Simulation summary

When Cu1 O4 Sr2 (I4/mmm) (at 16 GPa) is calculated with WC, the electronic DOS in a window of about ±0.2 eV centered on the Fermi energy is 0.344 states/eV per atom.

We ran TPSS on CaAlF6 (Fm-3m) and found that its electronic DOS in a window of about ±0.2 eV centered on the Fermi energy is 1.444 states/eV per atom.

When Nb2AuB2 (Cmmm) is calculated with r²SCAN, the electronic DOS in a window of about ±0.2 eV centered on the Fermi energy is 0.341 states/eV per atom, the direction-averaged Drude plasma frequency is 4.327 eV and the ρ × λ (directional average) is 15.15 10⁻¹⁶ Ω m².

We ran GGA-PBEsol on Ba1 Ga4 Ge3 (P4/mmm) and found that its electronic DOS in a window of about ±0.2 eV centered on the Fermi energy is 0.340 states/eV per atom.

When F1 K3 O4 (I4/mmm) is calculated with HSEsol, the electronic DOS in a window of about ±0.2 eV centered on the Fermi energy is 0.819 states/eV per atom.

When LaZrCu2Ga2 (P-6m2) is calculated with GGA-PBEsol, the electronic DOS in a window of about ±0.2 eV centered on the Fermi energy is 0.922 states/eV per atom, the isotropic shear modulus μ (Hill approximation) is 47.52 GPa, the Hill Young's modulus E_H is 122.5 GPa, the elastic stiffness coefficient c11 is 185.8 GPa, the elastic stiffness coefficient c12 is 62.39 GPa and the elastic stiffness coefficient c13 is 66.99 GPa.

When Ba1 Li3 (Pmmm) (on the lattice of BaMg3) is calculated with r²SCAN (remark: doubtful), the electronic DOS in a window of about ±0.2 eV centered on the Fermi energy is 0.775 states/eV per atom and the ⟨v_F⟩ is 3.956 10⁵ m/s.

We ran HISS on GeNb3C3Sn (Amm2) and found that its electronic DOS in a window of about ±0.2 eV centered on the Fermi energy is 0.228 states/eV per atom.

We ran HSE12s on Mo1 Ta1 W2 (Pm) and found that its electronic DOS in a window of about ±0.2 eV centered on the Fermi energy is 0.311 states/eV per atom and its ⟨v_F⟩ is 7.727 10⁵ m/s.

When Au1 Pt1 Ti6 (Pm-3) is calculated with LDA+SOC, the electronic DOS in a window of about ±0.2 eV centered on the Fermi energy is 1.175 states/eV per atom.

When Ca3ZnAl3Sn2 (P-62m) is calculated with HSEsol, the electronic DOS in a window of about ±0.2 eV centered on the Fermi energy is 0.291 states/eV per atom.

When Fe1 Si2 (Fm-3m) (+3.6% biaxial strain in the (001) plane) is calculated with MS2, the electronic DOS in a window of about ±0.2 eV centered on the Fermi energy is 0.868 states/eV per atom, the ⟨v_F⟩ is 4.136 10⁵ m/s, the strain-induced change in total energy is 13.37 meV atom⁻¹ and the mean in-plane stress σ_∥ (positive = tensile) is 5.296 GPa.

When cubic perovskite BaFeO3 (at 6 GPa) is calculated with PBEsol+U, the electronic DOS in a window of about ±0.2 eV centered on the Fermi energy is 0.379 states/eV per atom, the spin polarisation near the Fermi level is 20.72 % and the largest single-site spin moment (m_max) is 3.952 Bohr magnetons.

We ran GGA-PBEsol on As3 La6 P1 (Cm) (+0.5% uniaxial strain along [100]) and found that its electronic DOS in a window of about ±0.2 eV centered on the Fermi energy is 0.904 states/eV per atom, its strain-induced change in total energy is 0.126 meV atom⁻¹ and its uniaxial tensile stress (negative in compression) is 0.203 GPa.

We ran r²SCAN on Ag1 Ni4 Zr1 (F-43m) (+2.4% biaxial strain in the (001) plane, other dimensions held) and found that its electronic DOS in a window of about ±0.2 eV centered on the Fermi energy is 0.656 states/eV per atom, its direction-averaged Drude plasma frequency is 3.538 eV, its ab-plane unscreened plasma frequency is 3.504 eV, its c-axis Drude plasma frequency is 3.606 eV, its ρ × λ (directional average) is 12.85 10⁻¹⁶ Ω m² and its basal-plane resistivity scaling figure of merit (ρ_0λ) is 13.01 10⁻¹⁶ Ω m².

We ran OFR2 on Ag1 Cl4 Cu2 (I-4) and found that its electronic DOS in a window of about ±0.2 eV centered on the Fermi energy is 1.069 states/eV per atom.

We ran r²SCAN on Ta4Nb3 (P6/mmm) (-3.6% biaxial strain in the (0001) plane) and found that its electronic DOS in a window of about ±0.2 eV centered on the Fermi energy is 0.760 states/eV per atom, its strain-induced change in total energy is 54.56 meV atom⁻¹ and its mean in-plane stress σ_∥ (positive = tensile) is -14.92 GPa.

We ran LDA on In3AlAs2Bi2 (Fmm2) and found that its electronic DOS in a window of about ±0.2 eV centered on the Fermi energy is 0.026 states/eV per atom.

When Sc2C (P-3m1) (+1% biaxial strain in the (0001) plane, other dimensions held) is calculated with r²SCAN, the electronic DOS in a window of about ±0.2 eV centered on the Fermi energy is 0.812 states/eV per atom, the ⟨v_F⟩ is 2.179 10⁵ m/s, the strain-induced change in total energy is 2.889 meV atom⁻¹ and the mean in-plane stress σ_∥ (positive = tensile) is 2.464 GPa.

When As1 Bi3 Ge2 Zn2 (C2) is calculated with r²SCAN, the electronic DOS in a window of about ±0.2 eV centered on the Fermi energy is 0.043 states/eV per atom.

We ran r2SCAN+SOC on TiRuNiAl (F-43m) (remark: doubtful: the average over energy may be far from the value at the Fermi level itself, and can even change the other way) and found that its electronic DOS in a window of about ±0.2 eV centered on the Fermi energy is 0.711 states/eV per atom.

When Al2 C1 Y6 (Fm-3m) (on the lattice of Y6Al2O) is calculated with LDA (remark: doubtful: the average over energy may be far from the value at the Fermi level itself, and can even change the other way), the electronic DOS in a window of about ±0.2 eV centered on the Fermi energy is 0.658 states/eV per atom.

We ran revTPSS on Pd1 Pt1 Ti1 Zn1 (I-4m2) and found that its electronic DOS in a window of about ±0.2 eV centered on the Fermi energy is 0.595 states/eV per atom and its ⟨v_F⟩ is 1.671 10⁵ m/s.

We ran r²SCAN on HfTiNiSi3 (Amm2) and found that its electronic DOS in a window of about ±0.2 eV centered on the Fermi energy is 0.667 states/eV per atom.

As measured, ZrN (Fm-3m) has a plasma energy of 7.66 eV (film, 295 K, Drude-Lorentz fit to published optical spectra). We ran AM05 on rock-salt ZrN and found that its electronic DOS in a window of about ±0.2 eV centered on the Fermi energy is 0.326 states/eV per atom, its ⟨v_F⟩ is 10.34 10⁵ m/s, its direction-averaged Drude plasma frequency is 8.925 eV and its ρ × λ (directional average) is 6.595 10⁻¹⁶ Ω m².

We ran AM05 on Ir2Pt (Immm) and found that its electronic DOS in a window of about ±0.2 eV centered on the Fermi energy is 1.201 states/eV per atom and its ⟨v_F⟩ is 4.750 10⁵ m/s.

When In1 Pd1 (Pm-3m) is calculated with mBEEF, the electronic DOS in a window of about ±0.2 eV centered on the Fermi energy is 0.307 states/eV per atom and the ⟨v_F⟩ is 11.21 10⁵ m/s.

When Ag1 Pd1 Sn2 (P4/mmm) is calculated with HSE06, the electronic DOS in a window of about ±0.2 eV centered on the Fermi energy is 0.369 states/eV per atom, the ⟨v_F⟩ is 7.566 10⁵ m/s, the elastic stiffness coefficient c11 is 91.12 GPa, the elastic stiffness coefficient c12 is 61.91 GPa, the elastic stiffness coefficient c13 is 66.19 GPa and the elastic stiffness coefficient c33 is 94.76 GPa.

When In3 La1 Ti2 (P4/mmm) (on the lattice of LaSc2In3) is calculated with r²SCAN, the electronic DOS in a window of about ±0.2 eV centered on the Fermi energy is 0.781 states/eV per atom, the spin polarisation near the Fermi level is 13.58 % and the largest single-site spin moment (m_max) is 1.138 Bohr magnetons.

We ran r²SCAN on C1 Ge2 Si1 Sn4 (Amm2) (-0.8% uniaxial strain along [100]) and found that its electronic DOS in a window of about ±0.2 eV centered on the Fermi energy is 0.147 states/eV per atom, its strain-induced change in total energy is 0.492 meV atom⁻¹ and its uniaxial tensile stress (negative in compression) is -0.665 GPa.

When Co2 Mg2 Y1 (I4/mmm) is calculated with optB88-vdW, the electronic DOS in a window of about ±0.2 eV centered on the Fermi energy is 1.048 states/eV per atom, the spin polarisation near the Fermi level is -27.35 % and the largest single-site spin moment (m_max) is 0.146 Bohr magnetons.

When Fe1 In1 Mn2 (F-43m) is calculated with PBEsol+SOC (remark: not the ground state), the electronic DOS in a window of about ±0.2 eV centered on the Fermi energy is 1.406 states/eV per atom, the largest single-site spin moment (m_max) is 3.322 Bohr magnetons and the largest absolute orbital contribution to an atom's magnetic moment is 0.079 Bohr magnetons.